First-principles data

Within optB88-vdW, Ge2Se3S in P1 is found to have an electron effective mass of 0.34 mₑ.
Within GGA-PBE, a neutral Ta vacancy (6-fold site) in Ta2NbN3 in P-6 (36-atom cell) is found to have a DOS near EF (about ±0.4 eV) of 0.206 states/eV per atom.
Within LDA, an isolated sheet of TaWS4 in Cm, no. 8 (number of layers: 2) is found to have an electron work function of 6.00 eV.
Neutral Ge_Si (site 2 of 2) in ordered Ge0.5Si2.5N4 in I-4, no. 82 (simulation box of 28 atoms) was studied in GGA-PBE, where its average outward movement of the atoms coordinating the defect site equals 0.092 Å and its largest host-atom relaxation distance equals 0.097 Å.
An isolated sheet of Bi2Te2Se in R-3m, no. 166 (number of layers: 3) was studied in PBE+D3(BJ), where its IP equals 4.99 eV.
Within r²SCAN, Cs4MnCoS4 in I222, no. 23 is found to have a net magnetic moment μ of 0.80 μB per atom.
Within r²SCAN, Cu3Ni5 in I4/mmm, no. 139 is found to have a largest single-site spin moment (m_max) of 0.594 μB.
La2NiSi3 in P-6m2 was studied in GGA-PBE (remark: doubtful: it includes the strain energy of another functional's geometry), where its E_form equals -0.65 eV atom⁻¹.
ordered Zr0.4Ti0.6N in C2/m, no. 12 was studied in GGA-PBEsol, where its DOS near EF (about ±0.4 eV) equals 0.400 states/eV per atom.
Within GGA-PBEsol, the (0001) surface of Y2O3 in R-3c (7.6 Å film) (remark: doubtful: it includes the strain energy of another functional's geometry) is found to have a specific surface energy of 1.44 J/m2. Measurements on Y2O3 (cubic, Ia-3) find a mean surface energy of 1.66 J/m² (surface enthalpy).
Sr5Sb2PO12 in P-1, no. 2 was studied in SevenNet-0 (machine-learned potential), where its E_form equals -2.22 eV atom⁻¹.
An isolated sheet of BiSbSe2Te in C2/m, no. 12 (number of layers: 2) was studied in PBE+D3(BJ), where its IP equals 5.27 eV.
The (101) face of L10 NiFe (12.1 Å thick film) was studied in GGA-PBE, where its electron work function equals 4.97 eV.
Within GGA-PBE, Ti3NiO6 in R3, no. 146 is found to have an a-axis length of 5.053 Å and a c-axis lattice parameter of 14.17 Å.
Within r²SCAN, ThGeSe in I4/mmm, no. 139 is found to have an E_form of -1.45 eV atom⁻¹.
Within RPBE, the (100) face of ordered W0.5Mo1.5N in Imm2, no. 44 (8.4 Å thick film) is found to have an electron work function of 3.53 eV.
InGa2As3 in P1, no. 1 was studied in r²SCAN, where its a-axis length equals 4.105 Å, its b lattice parameter equals 7.136 Å and its c-axis lattice parameter equals 10.87 Å.
Neutral Se_Mo in WMoS3Se in P3m1, no. 156 (24 atoms per supercell, pure elements as reference) was studied in PBE+D3(BJ), where its ΔEf equals 5.88 eV.
Within LDA, As_S (site 1 of 6) in ordered Hg0.5Zn0.5S in P3m1, no. 156 (1/18 substitution) (remark: doubtful: it includes the strain energy of another functional's geometry) is found to have a substitution energy of 1.70 eV.
The (001) face of B1 yttrium monoarsenide (5.8 Å thick film) was studied in r²SCAN, where its electron affinity χ equals 3.92 eV.
Si_N (next to 4 Al and 2 Sc) in ordered Sc0.6Al0.4N in C2/m, no. 12 (1/15 substitution) was studied in GGA-PBEsol, where its calculated widest DOS gap near the Fermi level EF equals 0.367 eV and its calculated HOMO-LUMO energy gap ΔEHL equals 0.000 eV.
Within GGA-PBE, the (111) face of antifluorite dimagnesium stannide (3.9 Å thick film) is found to have a calculated VBM–CBM gap of 0.35 eV. When bulk Mg2Sn (Fm-3m) is measured, the band gap is 0.33 eV (0 K, indirect).
B_Si in silicon(IV) oxide in P6_322, no. 182 (1/12 substitution) was studied in GGA-PBEsol, where its a-axis length equals 5.011 Å, its c-axis lattice parameter equals 8.506 Å and its relative change in mean atomic volume equals -3.680 %.
Within GGA-PBE, a film, in (001) orientation, of Sr2FeO4 (~12 Å thick, indexed on the ordered crystal's axes, outermost Sr replaced by Mg) is found to have a mean nearest-neighbour (NN) spacing of 2.022 Å, a vertical distance between the top and bottom atoms of 9.987 Å and a dNN between a substituted site and the rest of the film of 2.227 Å.
CoPt3Pd8Ni4 in R3m, no. 160 was studied in MACE-MPA-0 (machine-learned potential) (remark: doubtful: the cell and its end members may not have kept one structure), where its formation energy referenced to the R3m phases of CoPd2Ni and PtPd2Ni equals 1.352 meV/atom.
Within PBE+D4, the (11-20) surface of Ga2PSb in R3m (4.1 Å film) is found to have a calculated minimum direct band gap of 1.623 eV.
The (100) face of HfCoNiSi2 in I-4m2, no. 119 (5.5 Å thick film) was studied in GGA-PBEsol, where its net magnetic moment μ equals 0.06 μB per atom.
Within GGA-PBEsol, the (11-20) face of hexagonal caesium magnesium chloride in P6_3/mmc, no. 194 (11.2 Å thick film) is found to have a calculated VBM–CBM gap of 4.89 eV. When bulk CsMgCl3 (P63/mmc) is measured, the band gap is 8.5 eV.
Mg4SnSiO8 in F-43m, no. 216 was studied in AM05, where its calculated widest DOS gap near the Fermi level EF equals 2.907 eV and its calculated HOMO-LUMO energy gap ΔEHL equals 2.907 eV.
Neutral v_N in molybdenum mononitride in P6_3/mmc, no. 194 (simulation box of 32 atoms) was studied in GGA-PBEsol, where its DOS near EF (about ±0.4 eV) equals 0.429 states/eV per atom.
The (110) face of TiWNi2 in P4/mmm, no. 123 (7.5 Å thick film) was studied in GGA-PBE, where its calculated VBM–CBM gap equals 0.00 eV.
Within GGA-PBEsol, the (11-20) face of CuFe in R-3m, no. 166 (7.4 Å thick film) is found to have a specific surface energy of 2.28 J/m2.